First-principles data

Ir7Ni (space group Fm-3m) (under uniaxial strain of -1.5% in the [110] direction) was studied in PET-OMat-S (machine-learned potential), where its volume per atom equals 14.1 Å3/atom. Within PET-OMat-S (machine-learned potential), CuInSe2 (space group Ima2) (Ima2 order) is found to have a volume per atom of 25.3 Å3/atom. In experiments on CuInSe2 (I-42d), the volume is 24.26 Å³/atom (diffraction). Within rVV10, C6H14F2N2O10Sn2 (space group P-1) (at 2 GPa) is found to have a volume per atom of 9.0 Å3/atom. As measured, C6H14F2N2O10Sn2 (P-1) at ambient pressure has a volume of 9.83 Å³/atom (diffraction). CS2 (space group P42/mnm) (at 0.5 GPa) was studied in PBEsol+D3(BJ), where its volume per atom equals 22.1 Å3/atom. CsCdSb (space group P63mc) was studied in MACE-MPA-0 (machine-learned potential), where its volume per atom equals 45.6 Å3/atom. CuIn4 (space group Im-3m) was studied in PET-OMat-S (machine-learned potential), where its volume per atom equals 25.3 Å3/atom. Hf4SnS9Se (space group P3m1) was studied in r2SCAN+D3(BJ), where its volume per atom equals 22.6 Å3/atom. Al5PBi2Sb2 (space group I-4m2) was studied in MACE-MPA-0 (machine-learned potential), where its volume per atom equals 29.0 Å3/atom. Within SevenNet-0 (machine-learned potential), Zr2Ta2C3 (space group C2/m) (at 3 GPa) is found to have a volume per atom of 13.5 Å3/atom. MnFe3N4 (space group P-43m) was studied in r2SCAN meta-GGA, where its volume per atom equals 9.6 Å3/atom. Ni4Ru3Al (space group Pmmm) was studied in r2SCAN meta-GGA, where its volume per atom equals 12.0 Å3/atom. In7GaTe3Se5 (space group P3m1) (+1.5% biaxial strain in the (0001) plane) was studied in r2SCAN+D3(BJ), where its volume per atom equals 31.9 Å3/atom. Within HSE06+D3, C4H9N5 (space group C2/c) is found to have a volume per atom of 8.5 Å3/atom. Measurements on it find a volume of 8.69 Å³/atom (150 K, diffraction). Within MACE-MPA-0 (machine-learned potential), CsNa2As (space group Pmmn) is found to have a volume per atom of 34.0 Å3/atom. MnFe (space group Pm-3m) was studied in r2SCAN meta-GGA (remark: doubtful), where its volume per atom equals 13.3 Å3/atom. Within SevenNet-l3i5 (machine-learned potential), WNiGa (space group Cmmm) (remark: doubtful: it relaxed to a cell whose proportions differ from the given one's by over 8%) is found to have a volume per atom of 13.8 Å3/atom. ZrPtGa (space group P-62m) was studied in MACE-MPA-0 (machine-learned potential), where its volume per atom equals 17.9 Å3/atom. Within MACE-MPA-0 (machine-learned potential), In6WO12 (space group R-3) ((10-10) biaxial strain, ε = +1.6%) is found to have a volume per atom of 13.1 Å3/atom. As measured, unstrained In6WO12 (R-3) has a volume of 12.19 Å³/atom (diffraction). Ti3Nb4N7 (space group R-3m) (at 6 GPa) was studied in DFT (PBEsol), where its volume per atom equals 9.8 Å3/atom. Within DFT (PBEsol), Pd8Al (space group I4/mmm) is found to have a volume per atom of 14.4 Å3/atom. Within DFT (PBEsol), CrPt5 (space group Pm) (under uniaxial strain of +1.2% in the [010] direction) is found to have a volume per atom of 14.8 Å3/atom. ordered CrS1.5Se0.5 (space group P3m1) ((0001) biaxial strain, ε = +0.5%) was studied in PET-OMat-S+D3(BJ) (machine-learned potential), where its volume per atom equals 16.1 Å3/atom. ordered Hf0.5Ti0.5ZrO (space group P1) (at 4.5 GPa) was studied in DFT (PBEsol), where its volume per atom equals 14.3 Å3/atom. Within PET-OMAD-S (machine-learned potential), tetragonal TlInTe2 is found to have a volume per atom of 31.5 Å3/atom. As measured, it has a volume of 32.38 Å³/atom (diffraction). Within r2SCAN meta-GGA, Pt5Ni (space group Cmmm) is found to have a volume per atom of 14.7 Å3/atom. Within DFT (PBEsol), Ir5NiSi6 (space group C2/m) is found to have a volume per atom of 13.4 Å3/atom. Within mBEEF, TaCo2Al3 (space group P4/mmm) is found to have a volume per atom of 12.8 Å3/atom. Within SevenNet-0 (machine-learned potential), Ag4Cu3Al (space group I4/mmm) (under uniaxial strain of +2.4% in the [001] direction) is found to have a volume per atom of 15.4 Å3/atom. Within HSE06 hybrid DFT, Ta4Ir (space group I4/m) is found to have a volume per atom of 17.1 Å3/atom. WAl5 (space group R32) was studied in MACE-MPA-0 (machine-learned potential), where its volume per atom equals 15.1 Å3/atom. Ti2NbSiGe5 (space group C2) (at 4 GPa) was studied in HSE03, where its volume per atom equals 15.1 Å3/atom. Cd3Hg2Zn3S8 (space group P3m1) (-0.5% uniaxial strain along [0001]) was studied in r2SCAN meta-GGA, where its volume per atom equals 23.3 Å3/atom.